Calculated properties

γ-Ni by PBE → net moment 0.63 μB/atom; vs expt.: saturation moment per atom 0.616 μB